Computed values

According to r2SCAN+U+rVV10, HfV2O6 [C2/m] has a formation energy of -2.86 eV per atom. At the hybrid DFT (HSE06) level, ZnS2 [P-421m] shows a formation energy of -0.50 eV per atom. According to hybrid DFT (HSE06), Zn(OH)F [Pnma] has a formation energy of -1.76 eV per atom. At the r2SCAN+rVV10 level, AlGeSe [R-3m] shows a formation energy of -0.55 eV per atom. According to DFT (r2SCAN), Ba2Mg2As2Se [R-3m] has a formation energy of -1.50 eV per atom. Measurements on TiAl (P4/mmm) find a formation enthalpy of -72.7 kJ/mol. According to DFT (r2SCAN), gamma-TiAl has a formation energy of -0.44 eV per atom. According to r2SCAN0, BiSc7In8F48 [R-3] has a formation energy of -3.53 eV per atom. According to DFT (r2SCAN), Zr4NbHgCdTlB8 [P3m1] has a formation energy of -0.76 eV per atom. At the DFT (r2SCAN) level, Co3NiCu8 [P-3m1] shows a formation energy of 0.08 eV per atom. According to DFT-PBEsol, Sc4Zr3WN8 [R-3m] has a formation energy of -1.83 eV per atom. At the DFT (r2SCAN) level, TaNi2Os [P4/mmm] shows a formation energy of -0.25 eV per atom. According to DFT (r2SCAN), BaIr3O6 [Cmcm] has a formation energy of -1.23 eV per atom. According to DFT (r2SCAN), Ca3MgO4 [I-43m] has a formation energy of -3.09 eV per atom. According to DFT (r2SCAN), Mo3N4 [P63mc] has a formation energy of -0.24 eV per atom. According to DFT (r2SCAN), Nd6Mg23 [Fm-3m] has a formation energy of -0.10 eV per atom. According to DFT (r2SCAN), Ni6IrZn3Ga2 [P-3m1] has a formation energy of -0.20 eV per atom. As measured, PtGe (Pnma) has a formation enthalpy of -90.79 kJ/mol (direct synthesis calorimetry). According to DFT (r2SCAN), PtGe [P63/mmc] has a formation energy of -0.44 eV per atom. According to DFT (r2SCAN), NaRh3O6 [C2/m] has a formation energy of -1.04 eV per atom. At the DFT-PBEsol level, La6AsS5 [C2/m] shows a formation energy of -2.13 eV per atom. At the r2SCAN+rVV10 level, NaLi2Sb [Fm-3m] shows a formation energy of -0.70 eV per atom. According to r2SCAN+D4, V2WO8 [P-3m1] has a formation energy of -2.40 eV per atom. At the DFT (r2SCAN) level, Th2O2S [I4/mmm] shows a formation energy of -3.00 eV per atom. In the lab, CdI2 (CdI2 type, P-3m1) shows a formation enthalpy of -48 kcal/mol (298 K). According to HSE06+D3, CdI2 [Ibam] has a formation energy of -0.62 eV per atom. At the r2SCAN+rVV10 level, Cs2Ni3Ge5 [R-3m] shows a formation energy of -0.14 eV per atom.